{"formula": "(0 1 0)-oriented Sc2SiSe surface", "sg": "Cmcm", "xc": "r2SCAN+rVV10", "surface formation energy [J/m2]": 0.49}
{"formula": "Fe3Al (triiron aluminide)", "sg": "P63/mmc", "experiment": "Fe3Al (Fm-3m): saturation magnetisation = 1.1 T (293 K); Fe3Al (ordered bcc, Fm-3m): ordered moment = 2.14 μB (for Fe, Fe site with eight Fe neighbours)", "xc": "DFT-r2SCAN", "maximum magnetic moment on an individual atom [μ_B]": 2.60, "magnetic polarization J [T]": 1.74, "spin polarization ratio at the Fermi energy (absolute value) [%]": 23, "energy gain of the FM state over the most stable alternative spin configuration [meV per magnetic atom]": 55}
{"formula": "GaN (gallium(III) nitride)", "case": "(10-10) surface plane", "xc": "r2SCAN+rVV10", "surface formation energy [J/m2]": 2.09}
{"formula": "4H-BaMnO3", "sg": "P63/mmc", "xc": "DFT-r2SCAN", "bulk modulus [GPa]": 135}
{"formula": "PbAl2O5", "sg": "Cmcm", "xc": "DFT-r2SCAN", "density ρ [g/cm3]": 6.11, "energy above the convex hull of competing phases [meV atom⁻¹]": 121, "cohesive energy Ec [eV atom⁻¹]": 5.33}
{"formula": "SiS (silicon monosulfide)", "sg": "Cmc21", "xc": "r2SCAN+D4", "bulk modulus [GPa]": 30}
{"formula": "CaHg2Bi", "sg": "I4/mmm", "xc": "r2SCAN+rVV10", "shear modulus μ [GPa]": 13, "E [GPa]": 36}
{"formula": "Na2PtS2", "sg": "Cmc21", "case": "(001) surface", "xc": "r2SCAN+rVV10", "surface formation energy [J/m2]": 0.39}
{"formula": "Ti2Nb2C3", "sg": "C2/m", "case": "(31-1) surface", "xc": "DFT-r2SCAN", "Ead of F using r²SCAN [eV]": -1.795}
{"formula": "Nb9VO25", "sg": "I-4", "xc": "DFT-r2SCAN", "density ρ [g/cm3]": 4.49, "energy above the convex hull of competing phases [meV atom⁻¹]": -8, "cohesive energy Ec [eV atom⁻¹]": 6.68}
{"formula": "(1 0 1)-oriented AuZnAl surface", "sg": "Fddd", "xc": "the study of adsorption in HSE06+D4 (starting from r2SCAN's structures)", "adsorption energy E_ads of COOH calculated using HSE06 with the D4 dispersion correction [eV]": -1.35}
{"formula": "K2Nb3Se6", "sg": "Amm2", "xc": "r2SCAN+rVV10", "density ρ [g/cm3]": 5.19, "energy above the convex hull of competing phases [meV atom⁻¹]": -2, "cohesive energy Ec [eV atom⁻¹]": 4.70, "Fermi-level density of states [per eV per atom]": 0.41}
{"formula": "Sb(BF4)F4", "sg": "P21/c", "xc": "r2SCAN+rVV10", "shear modulus μ [GPa]": 13, "E [GPa]": 29}
{"formula": "ordered BaZr0.5Ti0.5O3", "sg": "Fm-3m", "xc": "DFT-r2SCAN", "formation energy per atom [eV atom⁻¹]": -3.50}
{"formula": "Mn2Al5", "sg": "P63/mmc", "case": "neutral manganese monovacancy, under manganese-rich conditions", "xc": "DFT-r2SCAN", "energy of formation [eV]": 0.31}
{"formula": "rock-salt YBi", "sg": "Fm-3m", "xc": "r2SCAN+rVV10", "atomic volume [Å^3/atom]": 31.2}
{"formula": "(1 1 2)-oriented Th3Pd2Si4 surface", "sg": "C2/m", "xc": "DFT-r2SCAN", "surface formation energy [J/m2]": 1.33}
{"formula": "(1 0 2)-oriented ScMoSi surface", "sg": "Pnma", "xc": "DFT-r2SCAN", "surface formation energy [J/m2]": 2.22}
{"formula": "ordered Sb2Se0.75S2.25", "sg": "P-1", "xc": "r2SCAN+rVV10", "density ρ [g/cm3]": 4.91, "energy above the convex hull of competing phases [meV atom⁻¹]": 4, "cohesive energy Ec [eV atom⁻¹]": 3.22}
{"formula": "(1 1 0)-oriented cubic zinc sulphide surface", "experiment": "ionisation energy = 7.5 eV ((110) face, photoemission)", "xc": "DFT-r2SCAN", "ionization potential [eV]": 6.31}
{"formula": "CaMg3Si4O12", "sg": "C2", "xc": "r2SCAN+rVV10", "shear modulus μ [GPa]": 68, "E [GPa]": 168}
{"formula": "Sc3ZnN", "sg": "Pm-3m", "xc": "DFT-r2SCAN", "shear modulus μ [GPa]": 92, "E [GPa]": 217}
{"formula": "Rh2As", "sg": "Pnma", "case": "rhodium interstitial", "xc": "DFT-PBEsol", "E_bind (single Rh interstitial) [eV]": -3.19, "effective volume of one added rhodium atom [Å^3]": 29.1, "difference in total cell magnetic moment (with minus without one interstitial Rh atom) [μ_B]": 0.00}
{"formula": "Ag2HgSiSe4", "sg": "I-42m", "xc": "DD-RSH-CAM with spin-orbit coupling", "theoretical energy by which the lowest direct gap exceeds the band gap with the DD-RSH-CAM functional [eV]": 0.03}